Simulation summary

Re3 Ta5 (space group P4/mmm, No. 123) by HISS -> DOS within ~0.2 eV of E_F 0.194 states/eV per atom
Y2Zn17 (space group R-3m), +2.4% biaxial strain in the (0001) plane by MACE-MPA-0 (machine-learned potential) -> V/N 16.5 Å3/atom [measured: unstrained Y2Zn17 (R-3m): volume = 16.07 Å³/atom (diffraction)]
Cd2 Pb3 S5 (space group C2/m, No. 12) by PBEsol -> effective mass of electrons 0.29 m_e
Cd1 Mg1 Pd1 Zr1 (space group F-43m, No. 216) by PET-OMat-S (machine-learned potential) -> V/N 19.2 Å3/atom
Co2 Sc1 Sn1 (space group Pm-3m, No. 221) by LDA (remark: doubtful) -> energy relative to the ordered Fm-3m structure 161.3 meV/atom, VRH Poisson's ratio 0.303, polycrystalline P-wave velocity 5.202 km/s, transverse elastic wave velocity in the polycrystal 2.768 km/s, Debye temperature (elastic) 381.6 K
Al1 Ga1 N1 P1 (space group Pmn21, No. 31) by rev-vdW-DF2 -> reflectivity at 589 nm 30.02 %, 589 nm refractive index 3.390, extinction coefficient κ (λ = 589 nm) 0.322, 193 nm refractive index 2.095, extinction coefficient κ (λ = 193 nm) 2.366
Co2 Mo1 Ti1 (space group I4/mmm, No. 139), at a pressure of 2.5 GPa by r²SCAN -> V/N 12.6 Å3/atom
Cd1 Ni2 Pd1 (space group P4/mmm, No. 123) by PBEsol -> polycrystalline P-wave velocity 4.859 km/s, transverse elastic wave velocity in the polycrystal 2.343 km/s, Debye temperature (elastic) 329.3 K